Calculated properties

formula; symmetry; system; functional; atomic volume [A^3/atom]; measured
perovskite MgKF3; #221; -; WC; 12.9; volume 12.70 Å³/atom (diffraction)
antiperovskite MgCNi3; -; ε_biax = -2.4% in the (001) plane; PET-OMat-S (machine-learned potential); 10.7; -
ZnMgSe2; #156; -; SevenNet-l3i5 (machine-learned potential); 25.4; -
hexagonal diamond Si; P63/mmc; at 2 GPa; GGA-PBE; 20.0; Si (Fd-3m) at ambient pressure: volume 20.02 Å³/atom (diffraction)
AlRhRuW; #99; -; r²SCAN; 14.0; -